Simulation summary

r²SCAN predicts that a neutral Cl-on-Br antisite (Cl_Br) in a sheet of ZrBrCl (36-atom cell) (remark: doubtful) has an E_vac − E_VBM of 4.2 eV.
HSE06 predicts that a neutral Sb vacancy (V_Sb) in Ag₃K₃Sb₂ (#166) (32-atom cell, from the pure elements) (remark: doubtful: it includes the strain energy of another functional's geometry) has a formation energy E_f of 2.7 eV.
HSE06 gives the (001) surface of NaMoF6 (Fm-3m) (4.2 Å film) an E_vac − E_VBM of 7.3 eV.
HSE06 predicts that a neutral Te interstitial (Teᵢ) in Ni₂Y₅Te (#69) (32-atom cell) has a density of electronic states g(E) within roughly 0.4 eV on either side of the Fermi level of 0.624 states/eV per atom.
MS1 gives a (100) slab of CoY₃ (#62) (3.4 Å film) a WF of 2.7 eV.
HSE06 gives a neutral Ta vacancy (V_Ta) in Fe₄TaSc (#216) (24-atom cell, from the pure elements) (remark: doubtful: it includes the strain energy of another functional's geometry) a formation energy E_f of 3.7 eV.
r²SCAN gives Al₃FeZr₂ (#194) (remark: not the ground state) a density of electronic states g(E) within roughly 0.4 eV on either side of the Fermi level of 0.715 states/eV per atom, a spin polarization around the Fermi energy of 5.57 % and a maximum spin magnetic moment on a single atom of 2.196 Bohr magnetons.
HSE06 predicts that a neutral Si vacancy (Vac_Si) in V₄C₂Si (#63) (42-atom cell, from the pure elements) (remark: doubtful: it includes the strain energy of another functional's geometry) has a formation energy E_f of 2.3 eV.
r²SCAN gives a (010) slab of Al₂InAsSb₂ (#44) (6.5 Å film) an E_vac − E_VBM of 5.3 eV.
HSE06 predicts that a (110) slab of sodium metagallate (NaGaO₂) (#122) (3.7 Å film) has an E_vac − E_VBM of 6.4 eV.
r²SCAN predicts that In substituting for Mg (In_Mg) in RhY₂Mg (#123) (1 in 8) has an a-axis length of 3.502 angstrom, a c-axis length of 7.759 angstrom, a ⟨dNN⟩ (dopant site, 12-fold coordination) of 3.388 angstrom and an atomic volume change ΔΩ/Ω0 of -1.189 %.
WC gives BiSnSe₃ (#11) a density of electronic states g(E) within roughly 0.2 eV on either side of the Fermi level of 0.388 states/eV per atom.
GGA-PBEsol gives In4PAs3 (Pmn21) (remark: without LO-TO splitting) a top zone-centre optical mode of 315 1/cm.
WC gives a (001) slab of AgYSi (#62) (11.9 Å film) (remark: doubtful: it includes the strain energy of another functional's geometry) an E_surf of 1.7 J/m2.
WC gives a neutral Ga-on-Cu antisite in BaCu2GaSe4 (I-42m) (32-atom cell) a density of electronic states g(E) within roughly 0.4 eV on either side of the Fermi level of 0.261 states/eV per atom.
GGA-PBEsol predicts that AlTl₈ (#12) has a cell volume per atom of 27 Å^3/atom.
r²SCAN+SOC gives a (110) slab of WTaN₂ (#36) (4.1 Å film) (remark: doubtful: it includes the strain energy of another functional's geometry) an E_surf of 2.6 J/m2.
HSE06+D3(BJ) gives Bi₂OS₂ (#129) a calculated bandgap of 1.4 eV. In experiments on it, the optical gap is 0.99 eV (from a Tauc plot that assumes a direct transition, at an unstated temperature, by diffuse reflectance, on a powder).
rVV10 gives Rh substituting for Hf (Rh_Hf) (10-fold site) in Hf₃Te₂ (#139) (1 in 15) a substitutional energy of 0.1 eV.
HSE06 gives a film with its surfaces parallel to the (010) planes of Cu₂SiS₃ (about 11 Å thick (on the ordered crystal's own axes)) a calculated bandgap of 1.2 eV.
HSE06 predicts that a neutral Zn-on-Ga antisite (Zn_Ga) (next to 2 N) in Ga₂Zn₃Si₃N₈ (#35) (32-atom cell, from the pure elements) (remark: doubtful: it includes the strain energy of another functional's geometry) has a formation energy E_f of 1.8 eV.
BEEF-vdW gives Se substituting for B (Se_B) in NiIr₃B₃ (#148) (8.33% Se) a density of electronic states g(E) within roughly 0.4 eV on either side of the Fermi level of 0.432 states/eV per atom.
HSE06 gives K₃OBr (#127) a calculated Eg^dir of 2.139 eV.
PET-MAD-S 1.6 (machine-learned potential) gives a (001) slab of Zr₂MgN₃ (#62) (9.5 Å film) an E_surf of 2.6 J/m2.
WC gives a (100) slab of Tl₂MgSiTe₄ (#121) (16.7 Å film) an E_vac − E_VBM of 5.5 eV.
SevenNet-l3i5 (machine-learned potential) gives BiNb₂Sc₂As (#63) a bulk modulus B of 94 GPa.
HSE06 gives SnCs₂Br₃ClI₂ (#42) a calculated bandgap of 2.1 eV.
SCAN gives a neutral Sn interstitial (Snᵢ) in orthorhombic dicadmium stannate (28-atom cell, from the pure elements) (remark: doubtful: it includes the strain energy of another functional's geometry) a formation energy E_f of 5.9 eV.
r²SCAN gives Ga substituting for In (Ga_In) (site 2 of 2) in InKBr₃ (#147) (1 in 8) a calculated largest energy gap near the Fermi level of 2.891 eV and a calculated ε(lowest unoccupied) − ε(highest occupied) of 2.891 eV.
HSE06 predicts that a (100) slab of Ag₂Cs₃Cl₃Br₂ (#139) (10.2 Å film) has a calculated Eg^dir of 4.005 eV.
GGA-PBEsol predicts that SrCuO2 (P21/m) has a density of electronic states g(E) within roughly 0.4 eV on either side of the Fermi level of 0.176 states/eV per atom.
HSE06 gives a neutral Ir-on-Y antisite (Ir_Y) in In₄Ir₂Y₃ (#174) (27-atom cell, from the pure elements) (remark: doubtful: it includes the strain energy of another functional's geometry) a formation energy E_f of 3.3 eV.